Computed values

| compound | space group | case | method | result | lab value |
|---|---|---|---|---|---|
| Pb2CN2Cl2 | C2/m | - | HLE17 | hole mass (harmonic mean over directions) 0.735 m_e | - |
| indium bismuthide (InBi) | #187 | uniaxial strain ∥ [0001]: +1% | rev-vdW-DF2 | mean Fermi velocity 9.243 10⁵ m/s | - |
| Fe2AlB2 MAB phase | - | (001) biaxial strain, ε = +0.8% | CHGNet 0.3.0 (machine-learned potential) | volume 9 Å³ per atom | unstrained Fe2AlB2 (Cmmm): volume 9.28 Å³/atom (diffraction) |
| chalcopyrite cadmium tin arsenide | - | (001) biaxial strain, ε = -1.5% | HSE06 hybrid DFT | calculated band gap 0.4 eV | unstrained CdSnAs2 (I-42d): band gap 0.26 eV |
| Mg4MnCd3S4Te4 | #8 | - | HSE06 hybrid DFT | calculated band gap 2.2 eV | - |
| AgGeBi2Te4 | #10 | at 2 GPa | DFT (PBEsol) | lattice constant a 7.509 Å; lattice constant b 4.235 Å; lattice constant c 7.308 Å; density 8.379 g/cm³; mean distance to the nearest neighbour 2.964 Å; mean distance from the Ge site to its 6 nearest neighbours 2.915 Å | - |
| LaBiTe | #129 | - | HSE06 hybrid DFT | calculated band gap 0.0 eV | - |
| BaInTe2F | #123 | - | DFT-LDA | formation energy -1.4 eV per atom | - |